We ran DFT-PBE on orthorhombic SnGeSeTe [Pmm2] (+0.75% biaxial strain in the (001) plane) and found that its atomic volume is 30 A^3/atom.

When cubic Ni2AuSn [Fm-3m] is calculated with DFT-r2SCAN, the atomic volume is 14 A^3/atom.

We ran PET-OMAD-S (machine-learned potential) on monoclinic WMoSi4 [C2/m] (-1% biaxial strain in the (001) plane) and found that its atomic volume is 13 A^3/atom.

We ran DFT-PBEsol on zinc-blende ZnSe [F-43m] and found that its atomic volume is 22 A^3/atom. In experiments on ZnSe (F-43m), the volume is 22.76 Å³/atom (diffraction).

We ran SevenNet-l3i5 (machine-learned potential) on cubic BaLaRu2O6 [Fm-3m] and found that its atomic volume is 13 A^3/atom.

When orthorhombic TiSi2O6 [C222] is calculated with SevenNet-l3i5 (machine-learned potential), the atomic volume is 16 A^3/atom.

We ran DFT-PBE on α-cristobalite SiO2 [P41212] (+2% uniaxial strain along [110]) (remark: doubtful: the reference from which the result counts may be unsound) and found that its atomic volume is 14 A^3/atom. In experiments on unstrained SiO2 (P41212), the volume is 14.27 Å³/atom (296 K, diffraction).

When hexagonal AlBN2 [P-6m2] (at 4 GPa) is calculated with rVV10, the atomic volume is 11 A^3/atom.

When Ta2NbSi6 [C222] is calculated with DFT-PBE, the atomic volume is 15 A^3/atom.

When monoclinic HfNb3Si4 [Pm] is calculated with PET-OMat-S (machine-learned potential), the atomic volume is 16 A^3/atom.

We ran DFT-PBE on B2 NiAl [Pm-3m] (+2% uniaxial strain along [111]) and found that its atomic volume is 12 A^3/atom. When unstrained NiAl (Pm-3m) is measured, the volume is 11.96 Å³/atom (diffraction).

When Mo2STe3 [P3m1] (P3m1 order with 18% unlike pairs) is calculated with rev-vdW-DF2, the atomic volume is 23 A^3/atom.

When α-Sn [Fd-3m] is calculated with DFT (LDA), the atomic volume is 34 A^3/atom. Experimentally, Sn (Fd-3m) has a volume of 34.19 Å³/atom (diffraction).

When cubic Ba2Si [Fm-3m] (-0.75% biaxial strain in the (001) plane) is calculated with DFT-PBE, the atomic volume is 42 A^3/atom.

When θ-Al2O3 [C2/m] is calculated with vdW-DF2, the atomic volume is 10 A^3/atom. Measurements on it find a volume of 9.37 Å³/atom (diffraction).

When rhombohedral SiC [R-3m] is calculated with DFT (LDA), the atomic volume is 11 A^3/atom. As measured, SiC (R3m) has a volume of 10.36 Å³/atom (diffraction).

We ran DFT-PBEsol on Ba2SmCu3O7 [Pmmm] and found that its atomic volume is 13 A^3/atom. Measurements on it find a volume of 13.57 Å³/atom (diffraction).

We ran MACE-MPA-0 (machine-learned potential) on orthorhombic YSc3AlInN6 [Pmm2] and found that its atomic volume is 12 A^3/atom.

We ran DFT-PBE on cryolite-type Na3YF6 [P21/c] and found that its atomic volume is 15 A^3/atom.

We ran DFT-PBEsol on LaZn5 [P6/mmm] (-1.6% biaxial strain in the (0001) plane) and found that its atomic volume is 17 A^3/atom. In experiments on unstrained LaZn5 (P6/mmm), the volume is 18.36 Å³/atom (296 K, diffraction).

When tetragonal MgO [P42/mnm] is calculated with PET-OMAD-S (machine-learned potential), the atomic volume is 12 A^3/atom. Measurements on MgO (Fm-3m) find a volume of 9.35 Å³/atom (300 K, diffraction).

We ran DFT-PBEsol on trigonal NbMoCN [P3m1] (+0.5% uniaxial strain along [0001]) and found that its atomic volume is 10 A^3/atom.

When tetragonal Ti4CoSn2 [I4/mcm] is calculated with DFT-PBE, the atomic volume is 19 A^3/atom.

We ran DFT-PBEsol on tetragonal BaPbZr2O6 [P4/mmm] and found that its atomic volume is 14 A^3/atom.

We ran rev-vdW-DF2 on monoclinic PdSeS [P21/c] (+2% uniaxial strain along [001]) and found that its atomic volume is 20 A^3/atom.

When cubic PbCl2 [Fm-3m] is calculated with DFT-PBEsol (remark: doubtful), the atomic volume is 28 A^3/atom. When PbCl2 (Pnma) is measured, the volume is 25.91 Å³/atom (diffraction).

We ran MACE-MPA-0 (machine-learned potential) on KCl (at 4 GPa) and found that its atomic volume is 27 A^3/atom. As measured, KCl (Fm-3m) at ambient pressure has a volume of 31.08 Å³/atom (298 K, diffraction).

We ran DFT-PBE on orthorhombic Hf3ZrO8 [Pmm2] (+3% uniaxial strain along [010]) and found that its atomic volume is 11 A^3/atom.

We ran MACE-MPA-0 (machine-learned potential) on VSiC2 [P63mc] and found that its atomic volume is 11 A^3/atom.

We ran DFT-PBEsol on trigonal Na6S5O [P3] and found that its atomic volume is 21 A^3/atom.

When Ta3GeSn2 [P3m1] is calculated with DFT-PBE, the atomic volume is 23 A^3/atom.

We ran rSCAN on B1 ZrN and found that its atomic volume is 12 A^3/atom. As measured, ZrN (Fm-3m) has a volume of 11.99 Å³/atom (diffraction).